DFT results

B2Cl3I3 [P-6, no. 174], pressurized to 0.5 GPa
functional: r2SCAN+D3(BJ)
remark: without LO-TO splitting
ω_max(Γ): 926 cm-1

Y-Zn-Mg compound Y2Zn6Mg [P-3m1, no. 164]
functional: PET-MAD-S 1.6 (machine-learned potential)
remark: without LO-TO splitting
ω_max(Γ): 280 cm-1

Ru-Ag-Zn-Sn compound RuAgZnSn [F-43m, no. 216], using the RuRhZnSn cell parameters
functional: r2SCAN
remark: doubtful: differences from other cells or methods may come from unequal k-meshes, smearings or other settings; without LO-TO splitting
ω_max(Γ): 205 cm-1

Ca2RuIrGaSi [Pmm2, no. 25], applied [010]–[100] shear of +6.75%
functional: PET-MAD-S 1.6 (machine-learned potential)
remark: without LO-TO splitting
ω_max(Γ): 364 cm-1

Pd-Pt-Bi compound PdPt2Bi2 [R-3m, no. 166]
functional: PET-OMat-S (machine-learned potential)
remark: without LO-TO splitting
ω_max(Γ): 149 cm-1

LiNi2Si [Fm-3m]
functional: PBEsol
remark: without LO-TO splitting
ω_max(Γ): 519 cm-1

spinel CdIn2O4 [Fd-3m]
functional: HSE06
remark: without LO-TO splitting
ω_max(Γ): 611 cm-1

strontium iridium rhodium selenide (SrIrRhSe6) [P312, no. 149]
functional: MACE-MPA-0 (machine-learned potential)
remark: without LO-TO splitting
ω_max(Γ): 201 cm-1

Sc2AlN3 [Immm]
functional: PBEsol
remark: without LO-TO splitting
ω_max(Γ): 624 cm-1

half-Heusler TiCoSb [F-43m, no. 216], uniaxially strained by -2% along [110]
functional: r2SCAN
remark: without LO-TO splitting
ω_max(Γ): 271 cm-1
experiment: unstrained TiCoSb (half-Heusler, F-43m): highest zone-centre phonon 264 cm⁻¹ (300 K, Raman spectroscopy)

Ir6Zn3ZrAl2 [Immm], -0.75% biaxial strain in the (100) plane
functional: r2SCAN
remark: without LO-TO splitting
ω_max(Γ): 342 cm-1

Cd4SnGeO8 [C2/m, no. 12]
functional: r2SCAN
remark: without LO-TO splitting
ω_max(Γ): 638 cm-1

lanthanum palladium arsenide (LaPdAs) [P6_3/mmc, no. 194]
functional: SevenNet-l3i5 (machine-learned potential)
remark: without LO-TO splitting
ω_max(Γ): 159 cm-1

potassium barium antimonide (KBaSb) [F-43m, no. 216]
functional: PBEsol
remark: without LO-TO splitting
ω_max(Γ): 118 cm-1

Lu2O2Se [P-3m1]
functional: r2SCAN
remark: without LO-TO splitting
ω_max(Γ): 487 cm-1

titanium tin selenide (Ti2SnSe6) [P-3m1, no. 164]
functional: rVV10
remark: without LO-TO splitting
ω_max(Γ): 263 cm-1

Mg3Hg3Se2S4 [Cm, no. 8]
functional: PBEsol
remark: without LO-TO splitting
ω_max(Γ): 345 cm-1

sodium hafnium iodide (Na2HfI6) [R-3, no. 148]
functional: r2SCAN+D3(BJ)
remark: without LO-TO splitting
ω_max(Γ): 168 cm-1

CsKAs2O4 [C2, no. 5]
functional: SevenNet-0 (machine-learned potential)
remark: without LO-TO splitting
ω_max(Γ): 670 cm-1

scandium zinc tin oxide (Sc2ZnSnO6) [R3, no. 146]
functional: PBEsol
remark: without LO-TO splitting
ω_max(Γ): 633 cm-1

AlB2P2As [I-4m2]
functional: PET-OMat-S (machine-learned potential)
remark: without LO-TO splitting
ω_max(Γ): 680 cm-1

Mg4ZnTe5 [I-4m2]
functional: PET-OMat-S (machine-learned potential)
remark: without LO-TO splitting
ω_max(Γ): 282 cm-1

ScInCO [P6_3mc, no. 186]
functional: MACE-MPA-0 (machine-learned potential)
remark: without LO-TO splitting
ω_max(Γ): 474 cm-1

iron selenide (Fe3Se4) [Fd-3m, no. 227]
functional: r2SCAN
remark: not the ground state; doubtful; without LO-TO splitting
ω_max(Γ): 252 cm-1